Simulation summary

Crystal, Symmetry, System, Theory, Remark, Result, experimental value
ScRuLa2Se6, "Fm-3m, #225", at a pressure of 1 GPa, MS2, doubtful, magnetic moment per atom 0.10 μB per atom, -
Ru3Ni2, "Immm, #71", -, r²SCAN, -, bulk modulus K 286 GPa, -
AsSeBr, "P63mc, #186", -, GW (G0W0@LDA), -, calculated Eg 1.53 eV, -
In2CdS4, "R-3m, #166", -, HSE06+D3, -, calculated min. direct gap 1.854 eV; reciprocal of the direction-averaged inverse hole effective mass 0.862 m_e, "In2CdS4 (Fd-3m): hole mass 0.3 m_e; In2CdS4 (spinel, Fd-3m): smallest direct gap 2.62 eV (300 K, allowed transition, optical)"
SnPb3SeTe2S, "Pmm2, #25", -1.6% biaxial strain parallel to (001), HSE, doubtful: the cell may not be fully relaxed, c lattice constant 8.953 Å; D_calc 7.627 g/cm^3; average nearest-neighbor distance ⟨dNN⟩ 3.022 Å; distance from selenium to the closest atom in its first coordination shell 2.975 Å; longest Se bond length in the first coordination shell 3.108 Å; strain along the (001) plane normal 0.768 %, -
AgNCO, "P21/m, #11", at a pressure of 1.5 GPa, rev-vdW-DF2, -, volume per atom 13.9 Å³/atom, AgNCO (P21/m) at ambient pressure: volume 14.89 Å³/atom (diffraction)
inverse perovskite SnCa3O, -, -, GW (G0W0@r²SCAN), -, calculated Eg 0.79 eV, -
C10H4Br2N4S4, "P21/c, #14", at a pressure of 2 GPa, r²SCAN+rVV10, -, calculated min. direct gap 1.343 eV, -